{"formula": "rhombohedral lutetium indium aluminum oxide LuIn3Al4O12", "sg": "R3", "xc": "mBJ", "remark": "doubtful", "hole effective mass (harmonic mean over directions) [m_0]": 3.313}
{"formula": "6H-ZnS", "sg": "P6_3mc", "case": "chlorine-for-sulfur substitution (site 2 of 3), 16.7% Cl doping", "xc": "PBE", "theoretical largest energy gap near the Fermi level [eV]": 0.766, "theoretical energy gap between occupied and unoccupied states [eV]": 0.000, "lab value": "undoped ZnS (6H, P63mc): band gap 3.84 eV"}
{"formula": "layered alpha-AlLiO2", "case": "(11-20) face, thickness t = 14.0 Å", "xc": "PBEsol", "mean NN distance [Å]": 1.907, "z_max − z_min of the slab's atomic positions [Å]": 12.63, "shortest interatomic distance [Å]": 1.764}
{"formula": "orthorhombic indium gallium nitride InGa2N3", "sg": "Cmc2_1", "case": "silicon-for-gallium substitution (site 2 of 2), 25% Si doping", "xc": "PBE", "theoretical largest energy gap near the Fermi level [eV]": 0.427, "theoretical energy gap between occupied and unoccupied states [eV]": 0.000}
{"formula": "body-centered cubic Nb", "case": "neutral niobium vacancy, 32-atom supercell, elemental reference states", "xc": "PET-MAD-S 1.6 (machine-learned potential)", "E_f [eV]": 2.63, "lab value": "Nb (bcc, Im-3m): vacancy formation energy 2.65 eV"}
{"formula": "sanmartinite (WZnO4)", "xc": "WC", "remark": "doubtful: it includes the strain energy of another functional's geometry", "E_f [eV atom⁻¹]": -1.97, "lab value": "formation enthalpy -1231 kJ/mol (298 K, Kubaschewski's thermochemical tables)"}
{"formula": "wurtzite MgO", "sg": "P6_3mc", "case": "(11-20) face, thickness t = 8.3 Å", "xc": "PET-OMAD-S (machine-learned potential)", "surface energy σ [J/m^2]": 1.47, "lab value": "MgO (phase not stated): surface energy 1.2 J/m² (single crystal, 77 K, approximate mean effective surface energy to initiate cleavage, pre-cracked and tested at -196 C, double-cantilever beam cleavage)"}
{"formula": "rock-salt PbTe", "case": "(110) face, thickness t = 9.1 Å", "xc": "revPBE", "valence band maximum below the vacuum level [eV]": 4.67, "lab value": "PbTe (Fm-3m): ionisation energy 5 eV (photoemission threshold)"}